Calculated properties

We ran SCAN0 on Ag2CuAsSe4 (I-4) and found that its V/N is 24.0 Å3/atom. When cubic TiTaMo2 (F-43m, No. 216) is calculated with GGA-PBEsol, the V/N is 15.8 Å3/atom. When tetragonal Ag2Au (I4/mmm, No. 139) (+2% biaxial strain parallel to (001)) is calculated with MACE-MPA-0 (machine-learned potential), the V/N is 18.1 Å3/atom. When monoclinic Ag3BiSe4 (C2/m, No. 12) is calculated with OFR2, the V/N is 22.4 Å3/atom. We ran rev-vdW-DF2 on LaPtPb3 (I4mm) and found that its V/N is 29.6 Å3/atom. When triclinic GaPSSe3 (P1, No. 1) (+1.5% biaxial strain parallel to (001)) is calculated with PET-MAD-S 1.6 (machine-learned potential), the V/N is 26.2 Å3/atom. We ran r²SCAN on monoclinic ordered PbSe0.5S0.25Te0.25 (Pm, No. 6) (remark: doubtful: it relaxed to a cell whose proportions differ from the given one's by over 8%) and found that its V/N is 36.5 Å3/atom. When orthorhombic Nb2Ti2CN2 (Imm2, No. 44) is calculated with HSE, the V/N is 11.4 Å3/atom. When trigonal CsLiSnCl6 (P312, No. 149) is calculated with r²SCAN, the V/N is 32.3 Å3/atom. When tetragonal GaAl2P3 (I-4m2, No. 119) (ε_[001] = -1.2%, uniaxial) is calculated with r²SCAN, the V/N is 20.3 Å3/atom. When monoclinic Ga4Al2AsP5 (Cm, No. 8) is calculated with r²SCAN, the V/N is 20.7 Å3/atom. As measured, BiSBr (Pnma) has a volume of 26.00 Å³/atom (diffraction). We ran HSE06+D3 on BiSBr (P21/m) and found that its V/N is 31.1 Å3/atom. Measurements on WAlO4 (C2/m) find a volume of 9.78 Å³/atom (diffraction). When WAlO4 (Cmmm) is calculated with r²SCAN, the V/N is 9.9 Å3/atom. When Cs2NaAlCl6 (Fm-3m) is calculated with r²SCAN, the V/N is 27.3 Å3/atom. We ran r²SCAN+rVV10 on monoclinic ordered Sn0.5Ge0.5 (C2/m, No. 12) (at 4 GPa) and found that its V/N is 26.7 Å3/atom. We ran optB86b-vdW on hexagonal YO (P63/mmc, No. 194) and found that its V/N is 13.9 Å3/atom. As measured, LaNbO4 (C2/c) has a volume of 13.85 Å³/atom (diffraction). We ran r²SCAN on fergusonite LaNbO4 (C2/c, No. 15) and found that its V/N is 14.0 Å3/atom. As measured, unstrained Ca3SiO5 (R3m) has a volume of 13.10 Å³/atom (diffraction). When rhombohedral Ca3SiO5 (R3m) (-0.5% uniaxial strain along [0001]) is calculated with rigid-ion Morse (force field), the V/N is 13.9 Å3/atom. Experiment gives unstrained Bi2O3 (P-421c) a volume of 16.88 Å³/atom (diffraction). When HP-Bi2O3 (P31c) (+1.6% biaxial strain in the (0001) plane) is calculated with r²SCAN, the V/N is 16.5 Å3/atom. When rhombohedral SnZn3Se4 (R3m, No. 160) is calculated with HSE, the V/N is 26.2 Å3/atom. When PNO2F6 (C2/m) is calculated with HSE06+D3(BJ), the V/N is 12.4 Å3/atom. We ran optB88-vdW on hexagonal LaNiSb (P63/mmc, No. 194) and found that its V/N is 23.9 Å3/atom. In the lab, AgAlTe2 (I-42d) shows a volume of 29.31 Å³/atom (diffraction). We ran GGA-PBEsol on chalcopyrite AgAlTe2 and found that its V/N is 29.9 Å3/atom. When tetragonal ordered Sc0.75Al0.25N (I4/mmm, No. 139) (-0.5% biaxial strain parallel to (001)) is calculated with mBEEF, the V/N is 10.7 Å3/atom. When orthorhombic CsH2I (Pmmn, No. 59) (+2.4% biaxial strain parallel to (001)) is calculated with PET-OMAD-S (machine-learned potential), the V/N is 30.4 Å3/atom. When monoclinic ordered In0.75Ga0.25P0.75As0.25 (Cm, No. 8) (+2.4% biaxial strain parallel to (001)) is calculated with GGA-PBEsol, the V/N is 25.3 Å3/atom. Experimentally, unstrained Ta2O5 (Pmmm) has a volume of 12.73 Å³/atom (diffraction). We ran vdW-DF-cx on orthorhombic Ta2O5 (Cmmm, No. 65) (+1.2% biaxial strain parallel to (100)) and found that its V/N is 14.1 Å3/atom. We ran r²SCAN on KRhSe2 (P-3m1) and found that its V/N is 23.1 Å3/atom. We ran HSE on orthorhombic Sb3GaN2As2 (Cmm2, No. 35) and found that its V/N is 21.2 Å3/atom. Experimentally, unstrained ScN (Fm-3m) has a volume of 10.94 Å³/atom (diffraction). When rock-salt ScN (Fm-3m, No. 225) (+1.5% biaxial strain parallel to (110)) is calculated with PET-OMat-S (machine-learned potential), the V/N is 11.8 Å3/atom. In experiments on TiB2 (P6/mmm), the volume is 8.55 Å³/atom (diffraction). We ran r²SCAN on tetragonal TiB2 (I41/amd, No. 141) and found that its V/N is 8.5 Å3/atom. As measured, Zn2SiO4 (R-3) has a volume of 12.52 Å³/atom (diffraction). When Zn2SiO4-III (Pnma) is calculated with GGA-PBEsol, the V/N is 12.4 Å3/atom.